PBEsol run on zircon-type LuVO4 (I41/amd, no. 141) finished: volume = 12.7 Å³ per atom [observed: volume = 12.80 Å³/atom (298 K, diffraction)]
PBE run on NaCl-type YS, P = 1 GPa finished: volume = 20.9 Å³ per atom [observed: YS (Fm-3m) at ambient pressure: volume = 20.65 Å³/atom (diffraction)]
LDA run on MoSi2-type OsAl2, ε_biax = -1% in the (110) plane finished: volume = 13.3 Å³ per atom
PET-OMAD-S (machine-learned potential) run on Rh2AlZn (P4/mmm) finished: volume = 13.1 Å³ per atom
PET-OMAD-S (machine-learned potential) run on ZnTe (F-43m), at 3 GPa finished: volume = 26.5 Å³ per atom [observed: ZnTe (F-43m) at ambient pressure: volume = 28.22 Å³/atom (diffraction)]
PBEsol run on pyrite-type OsSe2 finished: volume = 17.5 Å³ per atom [observed: volume = 17.52 Å³/atom (diffraction)]
PBEsol run on Ti2AlN MAX phase, ε_biax = -1% in the (0001) plane finished: volume = 12.7 Å³ per atom
PET-OMAD-S (machine-learned potential) run on ordered Na0.5Li1.5Te (Pn-3m, no. 224) finished: volume = 25.2 Å³ per atom
PET-OMat-S+D3(BJ) (machine-learned potential) run on LuBi2O4I (P4/mmm, no. 123) finished: volume = 17.8 Å³ per atom [observed: volume = 17.89 Å³/atom (diffraction)]
PET-MAD-S 1.6 (machine-learned potential) run on Hf2VN3 (P-3m1) finished: volume = 10.7 Å³ per atom
r2SCAN run on HfNbCN (P3m1, no. 156) finished: volume = 11.5 Å³ per atom
PBE+D4 run on wurtzite InN (P63mc) finished: volume = 15.9 Å³ per atom [observed: volume = 15.39 Å³/atom (diffraction)]
PBEsol run on Zn4Se3O (P-43m) finished: volume = 19.3 Å³ per atom
SevenNet-l3i5 (machine-learned potential) run on Ti2AlC MAX phase (P63/mmc, no. 194), ε_biax = +1.5% in the (0001) plane finished: volume = 14.3 Å³ per atom
PBE run on Lu (P63/mmc), -2% uniaxial strain along [0001] finished: volume = 28.6 Å³ per atom [observed: unstrained Lu (P63/mmc): volume = 29.69 Å³/atom (diffraction)]
PW91 run on D022 VAl3 (I4/mmm, no. 139), ε_biax = +3% in the (001) plane finished: volume = 15.6 Å³ per atom
MS2 run on TiNb3H8 (Pm-3m) finished: volume = 7.6 Å³ per atom
PET-OMat-S (machine-learned potential) run on ordered Ta0.4Nb0.6 (R-3m, no. 166) finished: volume = 18.3 Å³ per atom
PET-OMat-S (machine-learned potential) run on YGa6 intermetallic (Pm-3m, no. 221) finished: volume = 30.1 Å³ per atom [observed: YGa6 (P4/nbm): volume = 19.07 Å³/atom (diffraction)]
PBE+D3 run on B2PSb (R3m, no. 160), -1.5% uniaxial deformation along [0001] finished: volume = 14.6 Å³ per atom
PBEsol run on RhAl (P63/mmc) finished: volume = 13.8 Å³ per atom
PBE run on zinc-blende BeSe finished: volume = 17.4 Å³ per atom
PBEsol run on LiTaF6 (lithium tantalum fluoride) (R-3, no. 148) finished: volume = 14.7 Å³ per atom
PBEsol run on β-LiAl (Fd-3m, no. 227), ε_biax = -1% in the (001) plane finished: volume = 15.6 Å³ per atom